DFT results

- Ba<sub>9</sub>O<sub>30</sub>SrTi<sub>10</sub> [P4]: HSEsol ion-clamped dielectric constant 5.12
- KSbSe<sub>2</sub> [P-1]: HSE06, corrected for spin-orbit coupling E<sub>f</sub> -0.76 eV atom⁻¹
- AgBiP<sub>2</sub>Se<sub>6</sub> [R-3], geometry: r2SCAN-rVV10: an optimally tuned hybrid with spin-orbit coupling theoretical min. direct gap 1.79 eV [expt.: smallest direct gap 1.67 eV (20 K, micro-thermoreflectance)]
- yttrium chromate(V) [I4<sub>1</sub>/amd]: BEEF-vdW elastic stiffness c33 277 GPa, elastic stiffness c44 45.1 GPa, elastic stiffness c66 16.4 GPa
- zinc aluminate spinel [Fd-3m]: RPBE theoretical min. direct gap 3.78 eV
- Tl2Hg3Se4 [C2/c]: r²SCAN E<sub>f</sub> -0.34 eV atom⁻¹
- BrCsI<sub>2</sub>Pb [Pnma]: PBEsol average volume per atom 43.9 Å³ per atom [expt.: BrCsI2Pb (P21/m): volume 48.16 Å³/atom (295 K, diffraction)]
- marcasite-type osmium diphosphide [Pnnm], single point on the r2SCAN geometry: PBE0 theoretical E<sub>g</sub> 2.06 eV [expt.: optical gap 1.2 eV (ceramic, 298 K, approximate, sintered sample, diffuse reflectance)]
- monoclinic NaSbS2 [C2/c], on the r2SCAN structure: G0W0 from r²SCAN theoretical min. direct gap 2.02 eV [expt.: NaSbS2 (alloy, Fm-3m): smallest direct gap 2.0 eV (film, optical absorption)]
- cubic perovskite thallium manganese chloride: LDA average volume per atom 22.3 Å³ per atom
- orthorhombic CsPbBr3 [Pnma]: vdW-DF-cx bulk modulus B<sub>0</sub> 17 GPa [expt.: bulk modulus 17.5 GPa (orthorhombic perovskite, 300 K, high-pressure synchrotron powder XRD)]
- BaO<sub>8</sub>SeV<sub>2</sub> [Pnma]: PBE0 E<sub>f</sub> -2.21 eV atom⁻¹